Computed values

SiGe5Sb8 (Cc) was studied in vdW-DF-cx (remark: doubtful: it includes the strain energy of another functional's geometry), where its ΔE_f equals 0.2 eV atom⁻¹. Ti2VSi3 (Amm2) (-1.6% biaxial strain in the (100) plane) was studied in PET-OMat-S (machine-learned potential) (remark: without LO-TO splitting), where its highest-frequency Γ mode without LO–TO splitting equals 394 cm⁻¹. Within r2SCAN meta-GGA, Cl5Rb2STa (I4mm) is found to have a static ε_r of 7. Within SCAN, Ag4Ni (I4/m) (remark: doubtful: it includes the strain energy of another functional's geometry) is found to have a ΔE_f of 0.2 eV atom⁻¹. PdRhSc2 (Fm-3m) was studied in HSE06 hybrid DFT, where its lowest optical phonon frequency at Γ (imaginary shown as negative) equals 110.9 cm⁻¹. ordered In0.8Ga0.2Sb (Imm2) (biaxially strained by +1.2% in the (001) plane) was studied in r2SCAN meta-GGA, where its maximum first-shell bond length around antimony equals 2.852 Å and its lattice strain Δd/d_0 of the (001) planes equals -1.221 %. Mg3STe2 (Cc) was studied in DFT (PBEsol), where its mean atomic volume equals 29 Å3/atom. LiVOsPb (F-43m) was studied in PBE0, where its calculated energy band gap equals 1.4 eV. Within r2SCAN meta-GGA, Ag2Au4CdZn (I4/mmm) (+3% strain along [110], no Poisson relaxation) (remark: without LO-TO splitting) is found to have a highest-frequency Γ mode without LO–TO splitting of 146 cm⁻¹. Within DFT-LDA, Cd2MgSn (P4/mmm) is found to have a calculated energy band gap of 0.0 eV. Within DFT-LDA, Mg2Sc2Zr (I4/mmm) is found to have a mean density of states in a window of roughly ±0.2 eV centred on E_F of 0.923 states/eV per atom. Within rVV10, ScInSb2S6 (R3m) (+3% biaxial strain in the (0001) plane) is found to have a strain energy of 14.88 meV atom⁻¹ and a ⟨σ_∥⟩ (tension positive) of 3.223 GPa. AuCl3Cs4 (Pm-3m) was studied in HSE06 hybrid DFT, where its Γ-point frequency of the computational cell's topmost phonon branch equals 90.87 cm⁻¹. Within HSE06 hybrid DFT, HfMg2Zn2Zr7 (I4mm) (+2% [001] uniaxial strain) is found to have a mean density of states in a window of roughly ±0.4 eV centred on E_F of 0.610 states/eV per atom, a strain energy of 1.355 meV atom⁻¹ and a σ_uniaxial (tensile > 0) of 0.792 GPa. Within DFT (PBEsol), CdCu2GeS4 (I-4) (at the lattice parameters of Cu2ZnGeS4) (remark: without LO-TO splitting) is found to have a highest-frequency Γ mode without LO–TO splitting of 388 cm⁻¹. When unstrained CdCu2GeS4 (Pmn21) is measured, the highest zone-centre phonon is 388 cm⁻¹ (powder, 295 K, micro-Raman). SrTiN2 (I-42d) was studied in r2SCAN meta-GGA, where its direction-averaged optical dielectric constant equals 6.359, its directionally averaged long-wavelength refractive index equals 2.522 and its birefringence n_∥ − n_⊥ relative to the optic axis equals -0.103.